Computed values

## zirconium oxide (ZrO$_2$) (Pca2$_1$)
LDA results
remark: doubtful
electron effective mass m*: 1.93 m₀

## Al2PAs (P3m1)
PBEsol results
average volume per atom: 21.7 A^3/atom

## Ag$_9$AuIn$_2$ (Cmmm)
r2SCAN results
a: 5.829 Å
lattice constant b: 17.69 Å
unit-cell edge length c: 4.200 Å
D$_{calc}$: 10.71 g/cm^3
average distance from each atom to its closest neighbor: 2.905 Å
shortest In nearest-neighbour distance: 2.914 Å

## Mo2S3Se (P3m1)
r2SCAN results
theoretical E$_{gap}$: 0.73 eV
measured: Mo2S3Se (alloy, P63/mmc): optical gap = 1.79 eV (1 layer, photoluminescence)

## AlGa$_2$N$_5$Y$_2$ (I4mm)
PBE results
m$_h$* (harmonic average over directions): 0.389 m₀

## S$_5$Se$_3$Sn$_4$ (R3m), +0.8% biaxial strain in the (0001) plane
PBE results
theoretical E$_{gap}$: 0.62 eV
measured: unstrained SnS1.25Se0.75 (alloy, P-3m1): optical gap = 1.71 eV (300 K, piezoreflectance)

## O$_6$Pb$_2$RuTi (I4/m)
r2SCAN results
average volume per atom: 12.2 A^3/atom

## BaO$_6$SrZr$_2$ (P4/mmm), +2% biaxial strain in the (001) plane
rigid-ion Morse (force field) results
average volume per atom: 15.1 A^3/atom

## O$_8$Ti$_3$Zr (Pm), -2% uniaxial strain along [100]
PET-OMat-S (machine-learned potential) results
strain-induced change in total energy: 0.846 meV/atom
uniaxial normal stress (compression negative): -0.629 GPa

## BaBiNaO$_6$Zr (P4/nmm)
PBE results
average volume per atom: 14.9 A^3/atom

## Ag3ClBr2 (P-3m1)
RPBE results
formation energy from the elements: -0.45 eV atom⁻¹

## NbO$_{10}$Ta$_3$ (Amm2), at 4.5 GPa
PBEsol results
longest Nb bond length in the first coordination shell: 1.976 Å
ΔV/V$_0$: -5.439 %

## GeMnO$_2$ (P4mm)
rev-vdW-DF2 results
average DOS within approximately ±0.2 eV of the Fermi level: 0.315 states/eV per atom
Fermi-surface average of v$_F$: 3.594 10⁵ m/s
spin polarization near the Fermi level: 2.92 %
maximum local spin moment: 3.455 μ_B

## As$_2$SeTe$_2$ (R3m)
PBE+D3(BJ) results
remark: without LO-TO splitting
maximum zone-center phonon frequency (no LO-TO splitting): 209 cm-1

## CoMnNi$_6$ (Pmm2)
PBEsol results
a: 4.009 Å
lattice constant b: 4.935 Å
unit-cell edge length c: 4.288 Å
D$_{calc}$: 9.122 g/cm^3
average distance from each atom to its closest neighbor: 2.439 Å
shortest Ni nearest-neighbour distance: 2.414 Å

## quartz-type gallium(III) phosphate, +0.75% biaxial strain in the (0001) plane
PBE results
strain-induced change in total energy: 0.115 meV/atom
average in-plane normal stress (+ tensile, − compressive): 0.503 GPa

## CGe$_4$Si$_3$Sn$_2$ (R3m), at 2 GPa
GFN1-xTB (tight binding) results
average volume per atom: 21.4 A^3/atom

## BaCaTi2O6 (P4mm)
MACE-MPA-0 (machine-learned potential) results
average volume per atom: 12.8 A^3/atom

## L10 AuNi, spins ferromagnetic
PBE results
magnetic moment: 0.17 μ_B/atom

## Zn3Al2Ge3N8 (Cmm2), +0.75% biaxial strain in the (001) plane
PET-OMAD-S (machine-learned potential) results
average volume per atom: 11.3 A^3/atom

## rock-salt LaP (Fm-3m)
PET-OMAD-S (machine-learned potential) results
polycrystalline longitudinal sound velocity: 4.247 km s⁻¹
aggregate shear-wave velocity V$_S$: 1.961 km s⁻¹
Debye characteristic temperature from elastic data: 219.4 K

## AuPtTi$_2$ (P4/mmm)
PBE results
average volume per atom: 16.3 A^3/atom

## gallium monotelluride (GaTe), atomically thin sheet, on the lattice of GaSe
PW91 results
electron effective mass m*: 0.27 m₀

## Si$_5$Sn (R32)
PW91 results
theoretical E$_{gap}$: 0.00 eV

## Co$_2$GePd$_2$Si (P3m1)
LDA (VWN) results
average DOS within approximately ±0.2 eV of the Fermi level: 0.642 states/eV per atom

## NbHfBa2O6 (P4/mmm)
PET-MAD-S 1.6 (machine-learned potential) results
C44: 91.79 GPa

## Ge$_4$Se$_3$Te (R3m), at 4 GPa
PBEsol results
average volume per atom: 21.4 A^3/atom

## GaInN$_2$ (P$\bar{4}$m2)
PBE results
D$_{calc}$: 6.388 g/cm^3
average distance from each atom to its closest neighbor: 2.040 Å
a: 3.378 Å
unit-cell edge length c: 4.841 Å
avg. NN distance at the N site (4 neighbors): 2.081 Å

## WHfS3Te (P3m1), at 1.5 GPa
LDA results
average DOS within approximately ±0.2 eV of the Fermi level: 0.420 states/eV per atom

## GeSi$_2$ (Cm)
GLLB-SC results
theoretical smallest direct gap: 0.986 eV

## CdHgS$_2$ (P3m1)
r2SCAN results
remark: without LO-TO splitting
maximum zone-center phonon frequency (no LO-TO splitting): 290 cm-1

## GeRu$_4$Si$_3$ (R3)
PET-OMat-S (machine-learned potential) results
bulk elastic modulus: 187 GPa